When tetragonal Sr₂MgWO₆ (strontium magnesium tungstate) (space group I4/m) is calculated with r2SCAN meta-GGA, the calculated smallest direct gap is 3.47 eV. Experiment gives it an optical gap of 3.6 eV (at room temperature, from the onset of optical absorption).
We ran r2SCAN+U on orthorhombic CrYGeO₅ (space group Pbam) and found that its elastic shear modulus is 95 GPa and its modulus of elasticity is 243 GPa.
We ran HSE06 hybrid DFT on trigonal K₂TiAs₂O₈ (space group P3̄) and found that its E_f is -2.0 eV/atom.
We ran r2SCAN+rVV10 on tetragonal In₄BiTe₃ (space group I4/mmm) and found that its intermediate principal plasma energy normalized to the largest is 1, its solar absorptance of a flat surface is 40 %, its visible light transmission (VLT) at 200 nm film thickness is 0.00 %, its −Re(ε)/Im(ε) at a wavelength of 555 nm is 0.00, its power reflection coefficient at 555 nm is 52 % and its reflectivity difference ΔR between polarisations at λ = 555 nm is 1 points.
When tetragonal La₄CaN₄ (space group I4/m) is calculated with r2SCAN meta-GGA, the current spin polarisation (positive for majority spin) is -1 %, the lowest plasma frequency ωp along any direction is 2.25 eV, the plasma frequency maximized over polarization directions is 3.01 eV, the ρ × λ is 34.5 10⁻¹⁶ Ω m², the ρλ figure of merit along the optimum axis is 25.5 10⁻¹⁶ Ω m² and the ρλ along the worst axis is 41.9 10⁻¹⁶ Ω m².
When orthorhombic Nd₄O₄Se₃ (space group Amm2) is calculated with HSE06+D3 (remark: 4f levels left out), the calculated band-gap energy is 2.3 eV. In the lab, it shows an optical gap of 1.9 eV (roughly, at an unstated temperature, by diffuse reflectance).
We ran r2SCAN meta-GGA on a (110)-oriented surface of cubic Cu₃AsS₄ (space group P4̄3m) and found that its workfunction is 5.4 eV.
We ran r2SCAN's bands fitted to HSE06's (with spin-orbit coupling) on NaCl-type barium polonide and found that its Eg used (HSE06+SOC) is 1.30 eV.